| formula | symmetry | case | method | remark | result | observed |
|---|---|---|---|---|---|---|
| CoVCrO4 | Imma | - | PBE+U | - | average volume per atom 11.0 Å3/atom | - |
| GeSb2STe3 | - | 2D sheet | r2SCAN | doubtful: the k-points may have missed a band edge, or a crossing of bands | reciprocal of the direction-averaged inverse hole effective mass 0.241 m_0 | - |
| Nb2Mo3 | I4/mmm | - | r2SCAN | - | density 9.536 g cm⁻³; mean distance to the closest neighbouring atom 2.759 angstrom; cell parameter a 3.198 angstrom; cell length c 16.13 angstrom; average Mo-site bond length (8 nearest neighbors) 2.757 angstrom | - |
| TaMo3 | I4/mmm | - | PBE | - | average volume per atom 16.3 Å3/atom | - |
| La2SbBi | R-3m | - | PBEsol | - | cell parameter a 4.597 angstrom; cell length c 22.52 angstrom; density 7.354 g cm⁻³; mean distance to the closest neighbouring atom 3.241 angstrom | - |
| LuGa3O6 | Cm | - | HSE06@PBE | - | theoretical lowest direct band-gap energy E_dir 4.374 eV | - |
| In2AlP2As | I-4m2 | - | r2SCAN | - | K0 72 GPa | - |
| AlPS4 | I-4 | - | PET-OMAD-S (machine-learned potential) | - | K0 24 GPa | - |
| TiN | P63/mmc | - | PBE | - | D(E) averaged from about 0.2 eV below to about 0.2 eV above EF 0.556 states/eV per atom | - |
| cubic CsPbBr3 | Pm-3m | uniaxial strain ε = +0.8% along [111] | PW91 | - | reciprocal of the direction-averaged inverse hole effective mass 0.173 m_0; strain-induced change in total energy 0.097 meV per atom; tension-positive uniaxial stress 0.095 GPa | unstrained CsPbBr3 (Pnma): hole mass 0.26 m_e (angle-resolved photoelectron spectroscopy) |
| L12 FeNi3 | - | - | LDA | - | net magnetization 1.16 μB/atom | saturation moment per atom 1.2 μB (Cu3Au type, 0 K, ordered state) |
| ScInB2O6 | R-3 | uniaxial strain ε = +1.2% along [1-100] | PBEsol | - | strain-induced change in total energy 0.977 meV per atom; tension-positive uniaxial stress 2.747 GPa | - |
| TiHfCN | P4/mmm | - | MACE-MPA-0 (machine-learned potential) | - | stiffness matrix element C44 163.8 GPa; ν_VRH 0.216; polycrystalline longitudinal sound velocity 7.472 km/s; aggregate shear-wave velocity VS 4.494 km/s; elastic-constant Debye temperature TD 665.1 K | TiHfCN (alloy, Fm-3m): Poisson's ratio 0.21 (sound velocity) |
| Sc3GaO6 | R3 | at the lattice parameters of In3GaO6 | LDA | - | theoretical bandgap 3.71 eV | - |
| SrTiO3 | P4mm | - | PBE | - | lowest optical-branch frequency at the BZ center (negative for an imaginary mode) -69.68 cm-1; orientationally averaged electronic relative permittivity εr,∞ 6.001; static refractive index n(0) averaged over directions 2.450; Δn (ne − no) -0.099 | SrTiO3 (Pm-3m): electronic permittivity 6.1 (refractive index squared), refractive index 2.41 (visible light); SrTiO3 (phase not stated): size of the birefringence 0.0024 (single crystal, fully 18O-substituted, approximate low-temperature maximum, under 1.40 kV/cm along [110], rotating analyzer) |
| KMn11O17 | R3m | - | PBE+U | - | theoretical band gap on the k-point mesh, which may exceed the true gap (0 if below 0.1 eV) 0.00 eV | - |
| Ag2CO3 | P-1 | - | PBE | - | theoretical lowest direct band-gap energy E_dir 1.259 eV | - |
| MgCuZn2 | Fm-3m | - | PBEsol | - | theoretical bandgap 0.00 eV | - |
| pyrochlore Cd2Ta2O7 | - | +1.5% equibiaxial strain in (110) | PBEsol | - | density 8.111 g cm⁻³; mean distance to the closest neighbouring atom 2.051 angstrom; shortest O nearest-neighbour distance 1.955 angstrom; maximum first-shell O–neighbour separation r_max 2.281 angstrom; strain perpendicular to the (110) plane -1.078 % | - |
| ZnCdGeSiO6 | R3 | uniaxial strain ε = +3% along [0001] | r2SCAN | - | average volume per atom 10.4 Å3/atom | - |
| W3GeSi5 | Fmm2 | uniaxial strain ε = -3% along [001] | r2SCAN | - | theoretical bandgap 0.00 eV | - |
| Ti4Cr2AlSn | R-3m | - | SevenNet-l3i5 (machine-learned potential) | - | ΔHf -0.21 eV per atom | - |
| MoReS4 | - | 2D sheet, in-plane εxx = εyy = -0.8% | CHGNet 0.3.0 (machine-learned potential) | - | strain-induced change in total energy 1.466 meV per atom; mean in-plane stress (σxx + σyy)/2 (negative in compression) -0.985 N/m | - |
| Ni3Ag3Sn2 | P-4m2 | - | WC | - | theoretical bandgap 0.00 eV | - |